chalcopyrite ZnGeAs2 [I-42d], on the r2SCAN structure
functional: G0W0 from HSE06
theoretical band gap: 1.2 eV
experiment: band gap 1.15 eV (chalcopyrite, at Γ)

tetragonal BeSO₄ [I4̄]
functional: r2SCAN0
lattice constant a: 4.493 Å
lattice constant c: 6.877 Å
experiment: a = 4.49, c = 6.9 Å (diffraction)

L12 ErPt₃
functional: r2SCAN+rVV10
lattice constant a: 4.048 Å
experiment: a = 4.05 Å (ordered Cu3Au type)

topaz-OH (Al₂SiO₄(OH)₂) [Pnma]
functional: LAK
bulk modulus: 168 GPa

NaClO3 [P213]
functional: r2SCAN+rVV10
isotropic shear modulus: 16.8 GPa
isotropic Young's modulus: 43.5 GPa
isotropic Poisson's ratio: 0.291
elastic constant C11: 66.1 GPa
elastic constant C12: 18.9 GPa
elastic constant C13: 18.9 GPa
experiment: shear modulus 13.8 GPa (cubic, 298 K, Hill average of single-crystal constants, ultrasonic pulse), Poisson's ratio 0.277 (cubic, 298 K, Hill average of single-crystal constants, resonance), C11 50.9 GPa (cubic, single crystal), C12 14.2 GPa (cubic, single crystal, 298 K)

monoclinic Ag₇PbP₃S₁₂ [P2₁/c]
functional: optB86b-vdW
energy of formation: -0.2 eV per atom

trigonal BiTeI [P3m1]
functional: HSEsol
remark: the highest polar mode's
TO phonon at Γ: 156 cm⁻¹

KTP-type TlTiO(PO₄)
functional: r2SCANh
energy of formation: -2.6 eV per atom

B33 HfPt [Cmcm]
functional: LDA
lattice constant a: 3.326 Å
lattice constant b: 10.169 Å
lattice constant c: 4.233 Å

cubic praseodymium boride (PrB₆) [Pm3̄m]
functional: HSEsol
lattice constant a: 4.114 Å
experiment: a = 4.13 Å (cubic, X-ray diffraction)

monoclinic molybdenum sulfide (Mo₂S₃) [P2₁/m]
functional: r2SCAN-L
spin moment of Mo: 0.10 μB

tetragonal nickel tantalum oxide (NiTa₂O₆) [P4₂/mnm]
functional: r2SCAN
energy of formation: -2.7 eV per atom

orthorhombic Ni₃(BO₃)₂ [Pnnm]
functional: r2SCAN0
volume: 9 Å³ per atom
experiment: volume 9.07 Å³/atom (diffraction)

orthorhombic BiPS₄ [Ibca]
functional: PBEsol
volume: 23 Å³ per atom
experiment: volume 24.13 Å³/atom (diffraction)

monoclinic WO3 [P21/c]
functional: optB88-vdW
volume: 13 Å³ per atom
experiment: volume 13.24 Å³/atom (diffraction)

dhcp La [P6₃/mmc]
functional: optB86b-vdW
lattice constant a: 3.692 Å
lattice constant c: 11.812 Å
experiment: a = 3.762 Å (α, hexagonal, 293 K)

CdI2-type CoBr₂, on the r2SCAN+D3 structure
functional: HSE06
remark: on the structure from r²SCAN+D3
electronic permittivity: 4.07

yttrium aluminum garnet (Y₃Al₅O₁₂)
functional: PBEsol
volume: 11 Å³ per atom
experiment: volume 10.80 Å³/atom (293 K, diffraction)

macedonite (PbTiO₃)
functional: PBE+D3
theoretical least direct gap: 2.60 eV

monoclinic GdCd₄O(BO₃)₃ [Cm]
functional: PBE0
lattice constant a: 7.940 Å
lattice constant b: 15.750 Å
lattice constant c: 3.533 Å
cell angle β: 100.27 degrees

alpha-Cr₂O₃
functional: r2SCAN
volume: 10 Å³ per atom
experiment: volume 9.65 Å³/atom (diffraction)

monoclinic tungsten chloride (WCl₄) [C2/m]
functional: LDA
volume: 21 Å³ per atom

C15 ScIr₂
functional: rev-vdW-DF2
volume: 17 Å³ per atom
experiment: volume 16.53 Å³/atom (diffraction)

L12 ZrRh₃ [Pm3̄m]
functional: PBE+D3
volume: 15 Å³ per atom
experiment: volume 15.14 Å³/atom (diffraction)

tetragonal zircon BiVO₄
functional: BLYP
bulk modulus: 100 GPa
experiment: BiVO4 (C2/c): bulk modulus 150 GPa

tetragonal AgInSe₂
functional: LDA
lattice constant a: 5.986 Å
lattice constant c: 11.766 Å
experiment: a = 6.102, c = 11.69 Å (chalcopyrite, 298 K)

rock-salt CaSe [Fm-3m]
functional: PBE
elastic constant C33: 105 GPa
elastic constant C44: 26.9 GPa
elastic constant C66: 26.9 GPa

geikielite (MgTiO₃)
functional: RPBE
volume: 11 Å³ per atom
experiment: volume 10.26 Å³/atom (diffraction)

orthorhombic BiO(IO₃) [Pca2₁]
functional: revPBE+D3
volume: 15 Å³ per atom
experiment: volume 14.96 Å³/atom (296 K, diffraction)

LaRu4P12 [Im-3]
functional: r2SCAN+rVV10
energy of formation: -0.8 eV per atom

Fe3Al [Fm-3m]
functional: revPBE+D3
isotropic shear modulus: 87.8 GPa
isotropic Young's modulus: 228 GPa
isotropic Poisson's ratio: 0.300
elastic constant C11: 235 GPa
elastic constant C12: 168 GPa
elastic constant C13: 168 GPa
experiment: Young's modulus 141 GPa (D03, 298 K), C11 179 GPa (sound velocities), C12 130.61 GPa (DO3)

rock-salt TbN
functional: vdW-DF2
isotropic shear modulus: 111 GPa
isotropic Young's modulus: 266 GPa
isotropic Poisson's ratio: 0.198
elastic constant C11: 289 GPa
elastic constant C12: 75.9 GPa
elastic constant C13: 75.9 GPa